formula, space group, system, functional, remark, result, observed
Ir3Ga2Al, No. 123, "+1.5% biaxial strain in (001), no Poisson relaxation", SevenNet-0 (machine-learned potential), -, lowest zone-centre optic mode frequency (negative when imaginary) 24.67 cm^-1, -
LaAgMgIn4, P4/mmm, -, PBEsol, -, bulk modulus 59 GPa, -
BaMgTe2, No. 166, -, HSE06, -, lowest zone-centre optic mode frequency (negative when imaginary) 79.71 cm^-1, -
ordered Mg0.4Zn0.2Cd0.4O, No. 44, -, r2SCAN+D3(BJ)-ATM, doubtful: it includes the strain energy of another functional's geometry, formation energy per atom -1.93 eV/atom, -
Pb3HgS2Te2, No. 156, -, LAK, doubtful: the gap is so narrow that the bands may be inverted, harmonic mean of the directional hole effective masses 0.958 m0, -
MgAl2ZrO6, No. 164, -, r2SCAN, -, formation energy per atom -3.15 eV/atom, -
MgLa2TiO6, No. 12, -, CHGNet 0.3.0+D3(BJ) (machine-learned potential), -, average volume per atom 12.1 Å³ per atom, MgLa2TiO6 (P21/c): volume 12.10 Å³/atom (diffraction)
Ti3Pt4, No. 139, -, r2SCAN, -, mass density 13.77 g/cc; ⟨d_NN⟩ 2.632 Å; a-axis lattice constant 3.346 Å; cell length c 19.91 Å; average distance from the Ti site to its first coordination shell 2.907 Å, -